Computed values

When ScRhSi (Pnma) is calculated with r2SCAN, the rigidity modulus is 82 GPa and the modulus of elasticity is 210 GPa.
When Pd$_5$Te$_4$ (C2) is calculated with r2SCAN+rVV10, the density is 8.43 g cm⁻³, the formation energy with respect to competing phases is 66 meV per atom, the cohesive energy E$_c$ is 3.90 eV per atom and the N(E$_F$) is 0.43 per eV per atom.
When Fe$_8$GaGe (P4/m) is calculated with r2SCAN, the volume per atom is 12.2 Å³ per atom.
We ran r2SCAN on HfGa (Cmcm) (non-spin-polarized) and found that its volume per atom is 18.5 Å³ per atom. In the lab, HfGa (Pbcm) shows a volume of 18.35 Å³/atom (diffraction).
When Ti$_2$AuZnSb$_3$ (Aem2) is calculated with r2SCAN+rVV10, the total magnetic moment per atom is 0.00 μB per atom.
When Ca$_3$Sb (Cmcm) is calculated with r2SCAN, the volume per atom is 34.7 Å³ per atom.
When MnZn$_2$As$_2$ (Ima2) is calculated with r2SCAN, the volume per atom is 20.0 Å³ per atom.
When Cu5C2S (P63mc) is calculated with r2SCAN, the ΔH$_f$ is 0.20 eV per atom.
We ran r2SCAN on MgFeAg$_2$ (Pmma) and found that its volume per atom is 16.2 Å³ per atom.
When Fe$_3$Cr$_2$O$_6$ (P$\bar{1}$) is calculated with r2SCAN+U, the rigidity modulus is 77 GPa and the modulus of elasticity is 196 GPa.
When Ta$_3$B (Cmcm) is calculated with r2SCAN, the ΔH$_f$ is -0.44 eV per atom.
When Sr2AgF7 (C2) is calculated with r2SCAN, the density is 4.12 g cm⁻³, the formation energy with respect to competing phases is 28 meV per atom and the cohesive energy E$_c$ is 4.27 eV per atom.